Calculations on Cs4Ge(P2Se6)2 [Pca2_1] with LAK yield a formation energy of -0.67 eV per atom. Calculations on pyrite-type PtSb2 [Pa-3] with vdW-DF2 yield a longitudinal speed of sound of 3.64 km/s, a transverse speed of sound of 2.04 km/s and a Debye temperature of 224 K. Experiment gives it a Debye temperature of 325 K (single crystal, 300 K, calorimetric, approximate, heat capacity). Calculations on antifluorite K2O with rVV10 yield a lattice constant a of 6.400 Å. Experimentally, it has a = 6.449 Å (antifluorite). Calculations on θ-Fe4Al13 [C2/m] with RPBE yield a formation energy of -0.30 eV per atom. Calculations on corundum-type Rh2O3 with PET-OMATPES (a learned potential that was trained on r2SCAN), at its own relaxed structure and not DFT's yield a formation energy of -0.86 eV per atom. When Rh2O3 (phase not stated) is measured, the formation enthalpy is -91.5 kcal/mol (298 K). With optB88-vdW, we obtain for V2CAs MAX phase a formation energy of -0.57 eV per atom. With DFT (LDA), we obtain for delafossite CuGaO2 [R-3m] a volume of 10.5 Å³ per atom. When CuGaO2 (R-3m) is measured, the volume is 11.32 Å³/atom (diffraction). With hybrid DFT (HSE06), we obtain for lawrencite (FeCl2) [R-3m] (r2SCAN+U+rVV10 relaxed structure) (remark: on the structure from r²SCAN+U+rVV10, of the electrons alone, at long wavelengths) a refractive index of 1.83 and a birefringence of 0.197. Measurements on it find a refractive index of 1.567 (at 589 nm, 298 K).